DFT results

tetragonal Mo$_2$NbSb (P4$_2$/mmc) | PET-MAD-S 1.6 (machine-learned potential) | bulk modulus B$_0$ 191 GPa
triclinic Na$_2$BeGeSe$_3$S (P1) | PBEsol | lowest zone-center optical phonon frequency (negative if imaginary) 61.88 cm⁻¹ | relative permittivity ε$_r$ (electronic contribution, averaged over directions) 5.800 | long-wavelength refractive index n$_∞$ averaged over polarisation directions 2.408
rhombohedral Ti$_2$SiO (R3m) | r²SCAN | calculated electronic band gap 0.00 eV
rhombohedral Cs$_2$Rb$_2$BeAsP (R3m) | BEEF-vdW | V/N 41.9 A^3/atom
tetragonal AuNiSn (P4/nmm) | r²SCAN | ρ$_{ab}$ (phonon-limited, 300 K) 16.05 μΩ-cm | c-axis resistivity due to electron-phonon scattering at 300 K 16.11 μΩ-cm | electron-phonon mass enhancement parameter λ 0.438 | electron mean free path at 300 K 6.398 nm
monoclinic ordered CuBS$_{1.5}$Se$_{0.5}$ (C2) | mBJ | directionally averaged hole effective mass (harmonic mean) 0.848 m0
SiC (Pnnm) | r2SCAN50 | calculated minimum direct energy gap 5.329 eV; vs expt.: SiC (3C, F-43m): smallest direct gap 5.8 eV (X5v-X1c critical point transition, assigned with band calculation, reflectivity)
monoclinic ordered Mg$_{0.25}$Zn$_{0.75}$S$_{0.5}$Te$_{0.5}$ (C2), +1.6% uniaxial deformation along [100] | AM05 | calculated electronic band gap 1.61 eV
tetragonal ZrRu$_4$Ga$_3$ (P4/mmm) | r²SCAN | ρ$_{ab}$ (phonon-limited, 300 K) 18.63 μΩ-cm | c-axis resistivity due to electron-phonon scattering at 300 K 20.75 μΩ-cm | electron-phonon mass enhancement parameter λ 0.345 | electron mean free path at 300 K 5.712 nm
hexagonal TiNi$_6$Si$_4$ (P$\bar{6}$m2) | PBEsol | density of electronic states g(E) within roughly 0.4 eV on either side of the Fermi level 0.533 states/eV per atom | arithmetic mean of the Voigt and Reuss shear moduli 80.28 GPa | Young's modulus (Voigt–Reuss–Hill average) 213.0 GPa | C$_{11}$ 298.0 GPa | C$_{12}$ 165.6 GPa | C$_{13}$ 152.4 GPa
tetragonal Ag$_2$CuRu (I$\bar{4}$m2) | PET-OMat-S (machine-learned potential) | V/N 15.4 A^3/atom
monoclinic strontium dialuminate (C2/c), under biaxial strain of +1% in the (001) plane | CAM-B3LYP | calculated electronic band gap 8.73 eV; vs expt.: SrAl4O7 (C2/c): optical gap 5.11 eV (powder, doped with 15% Dy3+, combustion synthesis, UV absorption)
rhombohedral ordered Cd$_{0.75}$Zn$_{0.25}$Se$_{0.25}$Te$_{0.75}$ (R3m), under biaxial strain of -2.25% in the (10$\bar{1}$0) plane | PBEsol | lowest zone-center optical phonon frequency (negative if imaginary) 20.61 cm⁻¹
tetragonal Cs$_2$MoF$_5$ (P4/mmm), under biaxial strain of +0.75% in the (001) plane | LDA (remark: not the ground state) | largest atomic spin magnetic moment 2.521 μB
LiAgSe (P63/mmc) | PET-MAD-S 1.6 (machine-learned potential) (remark: doubtful: the cell is unstable against strain in DFT) | C$_{11}$ 57.64 GPa | C$_{12}$ 100.7 GPa | C$_{13}$ 28.02 GPa | C$_{33}$ 35.99 GPa | C$_{44}$ 5.37 GPa
trigonal InGa$_4$AlP$_6$ (P3m1) | HSE06 | ΔH$_f$ -0.51 eV atom⁻¹
2H beta-gallium(II) selenide | GW (G0W0 from HSE06) | calculated electronic band gap 2.31 eV; vs expt.: band gap 2.01 eV (295 K, photoluminescence peak)
hexagonal Zr$_3$IrCoNiAl$_3$ (P$\bar{6}$) | PET-OMat-S (machine-learned potential) (remark: without LO-TO splitting) | ω$_{max}$(Γ) 326 cm⁻¹
tetragonal NaAg$_4$Cl$_5$ (I4/mmm), +1.5% strain along [001], no Poisson relaxation | PET-MAD-S 1.6+D3(BJ) (machine-learned potential) | lowest zone-center optical phonon frequency (negative if imaginary) 15.40 cm⁻¹
tetragonal Tl$_2$HgSiSe$_4$ (I$\bar{4}$2m), under biaxial strain of -1.5% in the (100) plane | PET-OMat-S (machine-learned potential) | V/N 28.3 A^3/atom
trigonal ordered Hf$_{0.5}$Ti$_{0.5}$SnC$_2$ (P3m1) | PBEsol | V/N 15.1 A^3/atom
rhombohedral ordered NaGaS$_{0.5}$Se$_{1.5}$ (R3m) | r2SCAN+D3(BJ) | ΔH$_f$ -0.20 eV atom⁻¹
hexagonal YAgGe (P6$_3$mc) | PBEsol | density of electronic states g(E) within roughly 0.2 eV on either side of the Fermi level 0.154 states/eV per atom | Drude plasma energy ħω_p averaged over directions 1.785 eV | ħω_p,ab 1.998 eV | free-carrier plasma energy in the c direction 1.255 eV | (ρλ)_avg over directions 74.77 10⁻¹⁶ Ω m² | ρ$_{0λ}$ within the basal plane 62.13 10⁻¹⁶ Ω m²
orthorhombic CuAl$_3$ (Pmmn) | LDA | density of electronic states g(E) within roughly 0.2 eV on either side of the Fermi level 0.300 states/eV per atom